Computed values

When In2Se3 (space group Cc) is calculated with r2SCAN+rVV10 and r2SCAN, the C11 is 52.1 GPa, the C12 is 18.9 GPa, the C13 is 14.9 GPa, the C22 is 47.3 GPa, the C23 is 11.1 GPa and the C33 is 65.6 GPa.
When sulvanite-type Cu3TaS4 (space group P-43m) is calculated with r²SCAN, the C11 is 97.6 GPa, the C12 is 14.8 GPa and the C44 is 19.9 GPa.
We ran r2SCAN and HSE06 on CsVP2S7 (space group C2) and found that its C46 is -0.6 GPa.
We ran r²SCAN on BiGeF7 (space group P2_1, monoclinic) and found that its C44 is 24.8 GPa, its C55 is 29.6 GPa, its C66 is 63.0 GPa, its C15 is 7.7 GPa, its C25 is 8.7 GPa and its C35 is -5.8 GPa.
We ran r²SCAN on CuBeGaSe3 (space group Cm, monoclinic) and found that its C11 is 139 GPa, its C12 is 36.2 GPa, its C13 is 44.7 GPa, its C22 is 125 GPa, its C23 is 50.9 GPa and its C33 is 126 GPa.
We ran r²SCAN on Be2Ge2AsP3 (space group C2, monoclinic) and found that its C44 is 81.8 GPa, its C55 is 62.4 GPa, its C66 is 81.3 GPa, its C15 is -13.8 GPa, its C25 is 0.0 GPa and its C35 is 14.7 GPa.
We ran r²SCAN on Ag2BeGeO4 (space group I-4, tetragonal) and found that its C11 is 191 GPa, its C12 is 113 GPa, its C13 is 111 GPa, its C33 is 141 GPa, its C44 is 28.3 GPa and its C66 is 44.5 GPa.
We ran r2SCAN+U and HSE06 on TiVO4 (space group Cm, monoclinic) and found that its C46 is -6.5 GPa.
We ran r2SCAN+rVV10 and r2SCAN on Ag2CdSnS4 (space group Pc, monoclinic) and found that its C44 is 10.9 GPa, its C55 is 11.5 GPa, its C66 is 10.4 GPa, its C15 is -0.6 GPa, its C25 is -0.4 GPa and its C35 is -0.5 GPa.
We ran r2SCAN and HSE06 on CuMnGaS3 (space group Cm, monoclinic) and found that its C11 is 127 GPa, its C12 is 43.8 GPa, its C13 is 59.5 GPa, its C22 is 117 GPa, its C23 is 57.1 GPa and its C33 is 114 GPa.
We ran r²SCAN on ferroelectric LiNbO3 (space group R3c) and found that its C11 is 207 GPa, its C12 is 62.2 GPa, its C13 is 69.2 GPa, its C33 is 241 GPa, its C44 is 59.0 GPa and its C14 is 11.3 GPa. In the lab, it shows a C11 of 203 GPa (single crystal, constant field), a C12 of 54.63 GPa (296 K, ultrasonic velocities), a C13 of 75 GPa (trigonal, single crystal, 293 K, ultrasonic), a C33 of 245 GPa (trigonal, single crystal, 298 K) and a C44 of 60.2 GPa.
We ran r2SCAN+rVV10 and r2SCAN on CaLaPS (space group R3m, rhombohedral) and found that its C11 is 123 GPa, its C12 is 36.4 GPa, its C13 is 41.9 GPa, its C33 is 103 GPa, its C44 is 47.6 GPa and its C14 is 9.8 GPa.
When CaZn7O8 (space group P3m1) is calculated with r²SCAN, the C11 is 188 GPa, the C12 is 121 GPa, the C13 is 108 GPa, the C33 is 184 GPa, the C44 is 34.3 GPa and the C14 is 1.9 GPa.
When Ba4Ga4SnSe12 (space group P-42_1c, tetragonal) is calculated with r2SCAN+rVV10 and r2SCAN, the C11 is 53.1 GPa, the C12 is 34.0 GPa, the C13 is 20.4 GPa, the C33 is 72.7 GPa, the C44 is 16.8 GPa and the C66 is 22.8 GPa.
When Rb2Bi2(SeO3)3F2 (space group Cm, monoclinic) is calculated with r²SCAN, the C44 is 29.8 GPa, the C55 is 17.7 GPa, the C66 is 8.2 GPa, the C15 is -2.8 GPa, the C25 is 1.1 GPa and the C35 is 10.5 GPa.
We ran r²SCAN on Cu2ZnGeSe2S2 (space group Fmm2, orthorhombic) and found that its C11 is 123 GPa, its C12 is 35.6 GPa, its C13 is 61.0 GPa, its C22 is 136 GPa, its C23 is 60.8 GPa and its C33 is 103 GPa.
When ZrV2O6 (space group Cm, monoclinic) is calculated with r2SCAN+U and HSE06, the C44 is 91.4 GPa, the C55 is 90.6 GPa, the C66 is 47.3 GPa, the C15 is 4.2 GPa, the C25 is -26.4 GPa and the C35 is -47.6 GPa.
When CaZrSi2O7 (space group C2) is calculated with r²SCAN, the C11 is 273 GPa, the C12 is 89.9 GPa, the C13 is 108 GPa, the C22 is 207 GPa, the C23 is 125 GPa and the C33 is 225 GPa.
We ran r2SCAN+rVV10 and r2SCAN on C4H2N5O6Rb (space group Pc, monoclinic) and found that its C11 is 27.5 GPa, its C12 is 22.5 GPa, its C13 is 14.3 GPa, its C22 is 34.8 GPa, its C23 is 18.1 GPa and its C33 is 51.3 GPa.
When CaLa2B10O19 (space group C2, monoclinic) is calculated with r²SCAN, the C46 is 3.3 GPa.
We ran r2SCAN+rVV10 and r2SCAN on CaSb2S4 (space group C2) and found that its C44 is 1.4 GPa, its C55 is 25.5 GPa, its C66 is 5.3 GPa, its C15 is 1.8 GPa, its C25 is 0.5 GPa and its C35 is 2.4 GPa.
When MoP2O8 (space group P2_12_12, orthorhombic) is calculated with r2SCAN+rVV10 and r2SCAN, the C44 is 11.1 GPa, the C55 is 9.1 GPa and the C66 is 78.4 GPa.
We ran r²SCAN on YAgSe2 (space group P-42_1m, tetragonal) and found that its C11 is 92.2 GPa, its C12 is 45.4 GPa, its C13 is 43.4 GPa, its C33 is 81.9 GPa, its C44 is 28.9 GPa and its C66 is 42.2 GPa.
When SrS2O6 (space group R3) is calculated with r2SCAN+rVV10 and r2SCAN, the C15 is 0.7 GPa.